Simulation summary

Within AM05, the (110) surface of Sc3AuAl2 (space group P4/mmm) (7.2 Å film) is found to have a density of states within about 0.2 eV of the Fermi level of 0.986 states/eV per atom.

Ba₃SiO₅ (space group I4/mcm) was studied in HISS, where its theoretical widest gap near the Fermi level equals 5.673 eV and its theoretical gap between filled and empty levels equals 5.673 eV.

A (10-11) film of SiO2 (about 14 Å thick) was studied in N12, where its theoretical smallest direct gap equals 2.381 eV.

Within DFT (PBEsol), the (100) facet of Ta₂Si (space group Pnma) (slab thickness = 6.7 Å) is found to have a density of states within about 0.2 eV of the Fermi level of 0.822 states/eV per atom.

Within r2SCAN meta-GGA, a neutral H interstitial defect in ordered Rb₀.₈K₀.₂I (space group Immm) (pure-element reservoirs, 30-atom supercell) is found to have a formation energy of 2.1 eV.

Zn at the In position in Pd₂InO₄ (space group C2/c) (on 1 of 4 sublattice sites) was studied in r2SCAN+rVV10, where its density of states within about 0.4 eV of the Fermi level equals 0.405 states/eV per atom.

A neutral O vacancy in FrSbO3 (space group P-1) (30-atom cell, from the pure elements) was studied in DFT (PBEsol) (remark: doubtful: the cell isn't fully relaxed), where its formation energy equals 3.5 eV.

hexagonal ZrO (space group P-62m) was studied in v2-sregTM, where its density of states within about 0.2 eV of the Fermi level equals 0.035 states/eV per atom.

Within HISS+SOC, the (100) facet of SrMg₂O₃ (space group Immm) (slab thickness = 5.0 Å) (remark: doubtful: it includes the strain energy of another functional's geometry) is found to have a surface energy of 1.7 J/m2.

A sheet of Cu₂VS₄ was studied in vdW-DF-cx, where its density of states within about 0.4 eV of the Fermi level equals 0.660 states/eV per atom.

Within HSE06 hybrid DFT, a (100) film of SrPd₂Si₂ (approx. thickness 8 Å, Zn instead of the outermost Pd) is found to have a theoretical band gap of 0.0 eV.

Within SOGGA11, Ni at the Zn position in ordered Zr₀.₅Ti₀.₅Zn₂ (space group F-43m) (on 1 of 16 sublattice sites) is found to have a density of states within about 0.4 eV of the Fermi level of 0.805 states/eV per atom, a spin polarisation near the Fermi level of -3.14 % and a largest spin moment on one atom of 1.018 μB.

Within r2SCAN+rVV10, a neutral vanadium antisite on the Pd site (site 5 of 5) in VPd₁₄Ga (space group P4/mmm) (32-atom supercell) is found to have a density of states within about 0.4 eV of the Fermi level of 0.906 states/eV per atom.

Within PET-OMAD-S (machine-learned potential), ordered Hf₀.₂₅Zr₀.₅Ti₀.₂₅Si₂ (space group Amm2) is found to have a shear modulus (Hill average) of 93.21 GPa, a Young's modulus (Hill average) of 225.5 GPa and a Poisson's ratio (Hill average) of 0.210.

CuAgB₂F₁₀ (space group P4) was studied in PBEsol+SOC, where its magnetic moment equals 0.1 μB/atom.

Within BEEF-vdW, Pt substituting for Rh in CaRh2P2 (space group I4/mmm) (1 in 10) (remark: doubtful: it includes the strain energy of another functional's geometry) is found to have a substitution energy of 0.6 eV.

CuCd₂GaTe₃S (space group Cm) was studied in HSE12s, where its theoretical band gap equals 1.5 eV.

Within rVV10, TaSeTe (space group P3m1) is found to have a volume of 25 Å³/atom.

Within mBEEF, the (100) facet of CeOsSi₃ (space group I4mm) (slab thickness = 10.4 Å) is found to have a density of states within about 0.2 eV of the Fermi level of 0.917 states/eV per atom.

Within r2SCAN meta-GGA, TiNb3S6 (space group P6322) is found to have a lattice constant a of 5.788 Å and a lattice constant c of 12.50 Å. In experiments on TiNb3S6 (P6322), a = 5.743, c = 12.416 Å (single crystal, single-crystal X-ray diffraction).

Within DSH, kesterite-type Cu₂ZnSnS₄ is found to have a theoretical widest gap near the Fermi level of 1.684 eV and a theoretical gap between filled and empty levels of 1.684 eV.

Within r2SCAN meta-GGA, the neutral Ga self-interstitial in LaFe₂Ga₉ (space group P6/mmm) (pure-element reservoirs, 24-atom supercell) is found to have a formation energy of 1.5 eV.

The (100) facet of Hf₈Sn (space group I4/mmm) (slab thickness = 18.9 Å) was studied in HSE06 hybrid DFT (remark: doubtful: it includes the strain energy of another functional's geometry), where its surface energy equals 2.1 J/m2.

Within mBEEF, a neutral Y monovacancy in BaYPt₂P₂ (space group P-3m1) (pure-element reservoirs, 24-atom supercell) (remark: doubtful: it includes the strain energy of another functional's geometry) is found to have a formation energy of 5.5 eV.

The (010) surface of BaCoO3 (space group Cmcm) (9.6 Å film) was studied in r2SCAN+rVV10, where its ionization potential equals 3.8 eV.

Within SevenNet-l3i5 (machine-learned potential), RbP₂H₃O₆ (space group P-1) is found to have a formation energy of -1.7 eV/atom.

Within rVV10, a sheet of WTe2 (space group P-6m2) (1 layer) is found to have an electron affinity of 3.8 eV.

Y₃MnAl₃Ge₂ (space group P-62m) was studied in PET-OMat-S (machine-learned potential) (remark: not the ground state), where its volume equals 20 Å³/atom.

The (110) facet of Heusler ErAg₂In (slab thickness = 9.7 Å) was studied in DFT (PBEsol), where its magnetic moment equals 0.6 μB/atom.

Within DFT-LDA, the (100) facet of CrB-type VB (slab thickness = 7.5 Å) is found to have a density of states within about 0.2 eV of the Fermi level of 0.779 states/eV per atom.

Within r2SCAN meta-GGA, ordered AlAs₀.₅Sb₀.₅ (space group I-42d) is found to have a lattice constant a of 5.930 Å and a lattice constant c of 11.82 Å.

Al at the Ni position (next to 3 Cr and 9 Ni) in CrNi₅ (space group P-62m) (on 1 of 30 sublattice sites) was studied in BEEF-vdW, where its density of states within about 0.4 eV of the Fermi level equals 1.555 states/eV per atom, its spin polarisation near the Fermi level equals 18.73 %, its net spin moment of the cell equals 15.05 μB and its largest spin moment on one atom equals 1.781 μB.